Computed values

Compound, Symmetry, System, lab value, Theory, Remark, Result
Co2Al5, P63/mmc, +1.5% biaxial strain in the (0001) plane, unstrained Co2Al5 (P63/mmc): volume 13.67 Å³/atom (diffraction), EAM (force field), -, cell volume per atom 13.7 Å3/atom
TiV₂W₃N₆, No. 44, uniaxial strain ε = -3% along [001], -, r²SCAN, -, D(E) averaged from about 0.4 eV below to about 0.4 eV above EF 0.356 states/eV per atom; total energy per atom referenced to zero strain 17.33 meV atom⁻¹; uniaxial stress (tension positive) -19.25 GPa
PbSrRu₂O₆, No. 225, pressure: 3 GPa, -, PBEsol, -, a-axis lattice constant 7.809 angstrom; crystal density 8.270 g/cm3; ⟨dNN⟩ 2.114 angstrom; distance from lead to the closest atom in its first coordination shell 2.761 angstrom; maximum first-shell Pb–neighbour separation r_max 2.761 angstrom; volumetric strain -1.482 %
Sn₂BiNbO₆, No. 123, -, -, MACE-MPA-0 (machine-learned potential), -, frequency of the lowest Γ-point optical mode (negative values denote imaginary frequencies) -220.9 1/cm
Fe3O4, F-43m, -, "Fe3O4 (Fd-3m): ordered moment 3.82 μB (single crystal, for Fe, 298 K, A (tetrahedral) site, 1.2% Ti, room temperature uncertain)", PBEsol, -, spin polarisation near the Fermi level -31.59 %; largest on-site spin moment 3.412 μ_B
1T-niobium diselenide, -, -, NbSe2 (P-6m2): volume 22.24 Å³/atom (diffraction), GFN1-xTB (tight binding), -, cell volume per atom 17.3 Å3/atom
anatase TiO2, I41/amd, -, "bulk modulus 179 GPa (anatase, single crystal, 298 K, high-pressure single-crystal X-ray diffraction)", PBEsol, -, K0 192 GPa
Hf₆ZrC₄N₃, No. 160, -, -, PET-OMat-S (machine-learned potential), without LO-TO splitting, highest Γ-point phonon frequency 679 1/cm
Cu2O, Pn-3m, +2.4% biaxial strain in the (111) plane, -, rigid-ion Morse (force field), -, frequency of the lowest Γ-point optical mode (negative values denote imaginary frequencies) 23.40 1/cm
Ca₄Mn₆WO₁₆, No. 42, -, -, PBE+U, -, largest on-site spin moment 3.720 μ_B
Al₃GaP₄, No. 8, uniaxial strain ε = +1.2% along [010], -, PBEsol, without LO-TO splitting, highest Γ-point phonon frequency 431 1/cm
BaGa2As2, P21/c, -3% biaxial strain in the (010) plane, -, PBEsol, -, average in-plane stress (tensile positive) -3.042 GPa
Cd₂Be₂S₃Se, No. 25, -, -, PET-MAD-S 1.6+D3(BJ) (machine-learned potential), -, frequency of the lowest Γ-point optical mode (negative values denote imaginary frequencies) 34.03 1/cm
Ba6AgIn, P-6m2, -, -, PBEsol, -, ΔHf -0.08 eV per atom
InOF (indium oxyfluoride), No. 70, sheared by +4.5% between the [100] and [010] axes, -, HSE06@PBE, -, computed E_gap 2.98 eV
Ba2RuSnO6, P4/mmm, "+2% uniaxial strain along [100], other dimensions held", -, PBE, -, ⟨dNN⟩ 2.223 angstrom; distance from oxygen to the closest atom in its first coordination shell 2.045 angstrom; maximum first-shell O–neighbour separation r_max 2.119 angstrom
HfSnO₄, No. 13, -3.6% (010) biaxial strain, -, mBJ, -, electron effective mass m* 0.60 m0
Fe₃PtNi₄, No. 166, -, -, EAM (force field), -, Voigt–Reuss–Hill shear modulus 57.73 GPa; E_Hill 155.8 GPa; elastic stiffness coefficient c11 289.6 GPa; elastic stiffness coefficient c12 128.3 GPa; elastic stiffness coefficient c13 99.93 GPa; elastic stiffness coefficient c33 314.9 GPa
HfSi5C5Sn, P3m1, -, -, PBEsol, -, crystal density 5.320 g/cm3; ⟨dNN⟩ 1.969 angstrom; a-axis lattice constant 3.156 angstrom; unit-cell edge length c 18.01 angstrom; avg. NN distance at the Hf site (4 neighbors) 2.769 angstrom
MnGe₃SSe₃, No. 160, -, -, PBE, -, ΔHf -0.24 eV per atom
SiO₂ (silica), No. 141, -, "SiO2 (P42/mnm): optical gap 8.75 eV (single crystal, 290 K, optical absorption threshold)", PBEsol+U, -, "computed direct gap Eg,dir 6.821 eV"
PtSi, P213, -, "PtSi (MnP type, Pnma): density 12.394 g/cm³ (X-ray density)", PBE, -, crystal density 12.17 g/cm3; ⟨dNN⟩ 2.463 angstrom; a-axis lattice constant 4.957 angstrom; avg. NN distance at the Pt site (13 neighbors) 2.913 angstrom
ZnSiN₂ (zinc silicon nitride), No. 160, -, -, SevenNet-0 (machine-learned potential), -, Voigt–Reuss–Hill shear modulus 77.25 GPa; E_Hill 202.3 GPa; elastic stiffness coefficient c11 293.9 GPa; elastic stiffness coefficient c12 115.4 GPa; elastic stiffness coefficient c13 104.8 GPa; elastic stiffness coefficient c33 360.2 GPa
Nb3Al3C5, P63/mmc, on the lattice of Hf3Al3C5, -, PBEsol, -, ⟨dNN⟩ 2.119 angstrom; avg. NN distance at the Nb site (6 neighbors) 2.329 angstrom
Zn₂STe, No. 156, -, ZnS0.5Te0.5 (alloy): band gap 2.36 eV, GW (G0W0@PBE), -, computed E_gap 1.02 eV
Ga4TeSe2S, Cm, +2.4% biaxial strain in the (001) plane, -, LDA, doubtful: the gap is so narrow that the bands may be inverted, mh* (harmonic average over directions) 0.259 m0
NaLaZr₂O₆, No. 44, -, -, r²SCAN, -, energy per atom referenced to the P4/mmm structure -32.96 meV atom⁻¹
TaWS₂Se₂, No. 187, -1.5% (0001) biaxial strain, -, PBE+D3(BJ), -, D(E) averaged from about 0.2 eV below to about 0.2 eV above EF 0.435 states/eV per atom; total energy per atom referenced to zero strain 7.112 meV atom⁻¹; average in-plane stress (tensile positive) -3.934 GPa
BiScSeTe₂, -, "two-dimensional (2D) nanosheet, +4.8% uniaxial strain along the shortest lattice vector, other dimensions fixed", -, r²SCAN, -, CBM depth below vacuum 4.77 eV
Li2TaNbO6, R-3, -, -, SevenNet-0 (machine-learned potential), -, Voigt–Reuss–Hill shear modulus 81.18 GPa; E_Hill 200.5 GPa; elastic stiffness coefficient c11 227.1 GPa; elastic stiffness coefficient c12 47.60 GPa; elastic stiffness coefficient c13 89.35 GPa; elastic stiffness coefficient c33 235.0 GPa
Mn2Ni4ZnGe, C2/m, +2.4% uniaxial strain along [001], -, SCAN, -, D(E) averaged from about 0.2 eV below to about 0.2 eV above EF 0.390 states/eV per atom; spin polarisation near the Fermi level -0.35 %; largest on-site spin moment 3.639 μ_B
BaPbTi₂O₆, No. 123, pressure: 5 GPa, -, PBEsol, -, volumetric strain -2.521 %